1. trigonal HgS₂Se₂Zn₃ (P3m1): SevenNet-0 (machine-learned potential) mean atomic volume 23.6 Å^3/atom
2. D019 Ti3Sn (P63/mmc), at 6 GPa: PET-OMAD-S (machine-learned potential) mean atomic volume 16.5 Å^3/atom
3. tetragonal As₂FeNaNi (I-4m2): GGA-PBE mean atomic volume 17.6 Å^3/atom
4. layered hexagonal aluminium nitride (P6₃/mmc), +1.2% strain applied along the [0001] axis: MACE-MPA-0+D3(BJ) (machine-learned potential) mean atomic volume 9.7 Å^3/atom [observed: unstrained AlN (P63mc): volume = 10.43 Å³/atom (diffraction)]
5. Gd3IrNi (C2/m): PBE+U mean atomic volume 23.9 Å^3/atom
6. Ti3Ir3GeSi2 (P-6), +2% biaxial strain in the (0001) plane: GGA-PBEsol mean atomic volume 14.8 Å^3/atom
7. tetragonal As₂VY (P4/mmm), (001)-plane biaxial strain: -3%: GGA-PBEsol mean atomic volume 19.2 Å^3/atom
8. ferroelectric orthorhombic hafnium(IV) oxide, (001)-plane biaxial strain: -3.6%: GGA-PBE mean atomic volume 10.8 Å^3/atom [observed: unstrained HfO2 (P21/c): volume = 11.53 Å³/atom (diffraction)]
9. tetragonal N₅Nb₂Ti₂V (I4mm), (100)-plane biaxial strain: -2%: PET-OMat-S (machine-learned potential) mean atomic volume 9.9 Å^3/atom
10. rhombohedral AsIn₇P₆ (R3m): DFT-LDA mean atomic volume 25.2 Å^3/atom
11. hexagonal hafnium(III) nitride (P6₃/mmc), (0001)-plane biaxial strain: -1%: GGA-PBEsol mean atomic volume 11.3 Å^3/atom [observed: unstrained HfN (Fm-3m): volume = 11.53 Å³/atom (diffraction)]
12. cubic lithium metaniobate: LAK mean atomic volume 12.4 Å^3/atom [observed: LiNbO3 (R3c): volume = 10.61 Å³/atom (293 K, diffraction)]
13. cubic aluminum monophosphide, +0.8% strain applied along the [110] axis: PET-OMAD-S (machine-learned potential) mean atomic volume 20.5 Å^3/atom
14. K3LiO2 (Pn-3m), at 8 GPa: r2SCAN meta-GGA mean atomic volume 16.5 Å^3/atom
15. tetragonal AuSi₃Sr (I4mm), (001)-plane biaxial strain: +0.75%: revPBE+D3(BJ) mean atomic volume 18.9 Å^3/atom
16. trigonal AsGaInP (P3m1): PBE+D3(BJ) mean atomic volume 24.3 Å^3/atom